Calculated properties

Li2WO3(TeO3) [P21/c, monoclinic] | BEEF-vdW | formation energy -1.91 eV/atom
zinc hexathiohypodiphosphate (Zn2P2S6) [C2/m, monoclinic] | r2SCAN+D4 | formation energy -0.53 eV/atom
Nb5Ga3 [I4/mcm] | OFR2 | formation energy -0.38 eV/atom; vs expt.: formation enthalpy -212 kJ/mol (powder, high-temperature direct synthesis calorimetry)
rock-salt RbH [Fm-3m] | HSE06+D3 | formation energy -0.28 eV/atom; vs expt.: formation enthalpy -12 kcal/mol (rock-salt, 298 K)